Calculated properties

[HSE06+BSE] AsF4 (P1): binding energy of the lowest direct exciton = 3.455 eV, energy of the lowest bright exciton = 4.294 eV, refractive index at 589 nm with excitons = 1.626
[HSE06+BSE] CsRbP2O5 (P1): binding energy of the lowest direct exciton = 2.341 eV, energy of the lowest bright exciton = 3.501 eV, refractive index at 589 nm with excitons = 1.698
[HSE06+BSE] LaPtSbO6 (P-31c) (remark: doubtful): binding energy of the lowest direct exciton = 1.744 eV
[HSE06+BSE] hexagonal La2O3 (P-3m1) (remark: doubtful): binding energy of the lowest direct exciton = 0.477 eV, refractive index at 589 nm with excitons = 2.204 [experimental value: refractive index 2]
[HSE06+BSE] ZnAl2O4 (Cmcm): binding energy of the lowest direct exciton = 0.560 eV, energy of the lowest bright exciton = 5.123 eV, reflectance at 589 nm = 9.013 %, refractive index at 589 nm = 1.858 [experimental value: ZnAl2O4 (gahnite, Fd-3m): refractive index 1.8 (at 589 nm, approximate value)]
[HSE06+BSE] K2GeBr6 (I4/m): binding energy of the lowest direct exciton = 1.047 eV
[G0W0+BSE] Sr3Sb2O8 (R-3m), -1% biaxial strain in the (0001) plane: binding energy of the lowest direct exciton = 0.870 eV, refractive index at 589 nm with excitons = 1.862
[HSE06+BSE] Sr3Al3Si2SbO14 (P321), (0001) biaxial strain, ε = -1.5%: binding energy of the lowest direct exciton = 1.066 eV, energy of the lowest bright exciton = 5.094 eV, refractive index at 589 nm with excitons = 1.797
[HSE06+BSE] CaTiGe2O7 (C2), (001) biaxial strain, ε = +1%: binding energy of the lowest direct exciton = 1.172 eV, energy of the lowest bright exciton = 3.888 eV, refractive index at 589 nm with excitons = 2.104
[HSE06+BSE] COS (R3m), under 4 GPa pressure: binding energy of the lowest direct exciton = 2.641 eV, refractive index at 589 nm with excitons = 1.990 [experimental value: COS (R3m): refractive index 1.574 (film, at 670 nm, 50 K, two-angle laser interferometry)]
[HSE06+BSE] ferroelectric LiTaO3 (R3c), uniaxial strain ε = +2% along [1-100]: binding energy of the lowest direct exciton = 0.517 eV, refractive index at 589 nm with excitons = 2.293 [experimental value: unstrained LiTaO3 (R3c): refractive index 2.175 (single crystal, at 589 nm)]
[HSE06+BSE] YbOCl (R-3m), -3% axial strain along [11-20] at fixed cross-section: binding energy of the lowest direct exciton = 0.850 eV, energy of the lowest bright exciton = 5.872 eV, refractive index at 589 nm with excitons = 1.997